Computed values

TaZrC<sub>2</sub> [P4/mmm, tetragonal] by DFT (PBEsol) -> cell volume per atom 11.7 A^3/atom
AuBa<sub>2</sub>SbS<sub>4</sub> [Pmmm, orthorhombic] by r2SCAN+D3(BJ) -> cell volume per atom 28.2 A^3/atom
OsFeSr<sub>2</sub>O<sub>6</sub> [Fm-3m, cubic] by DFT (PBE) -> cell volume per atom 12.5 A^3/atom
Ti<sub>2</sub>ZrHfSi<sub>8</sub> [Cm, monoclinic], at 8 GPa by DFT (r2SCAN) -> cell volume per atom 14.5 A^3/atom
Pd<sub>2</sub>CoSi<sub>6</sub> [P-3m1, trigonal] by DFT (PBE) -> cell volume per atom 15.0 A^3/atom
tapiolite Ta<sub>2</sub>FeO<sub>6</sub> by PBE+U -> cell volume per atom 12.0 A^3/atom; vs lab value: volume 11.52 Å³/atom (diffraction)
BaSrTi2O6 [Pm], +2.4% biaxial strain in the (100) plane by DFT (PBEsol) -> cell volume per atom 12.6 A^3/atom
ordered Si<sub>0.5</sub>Ge<sub>0.5</sub> [Fmmm, orthorhombic] by PET-MAD-S 1.6 (machine-learned potential) -> cell volume per atom 22.6 A^3/atom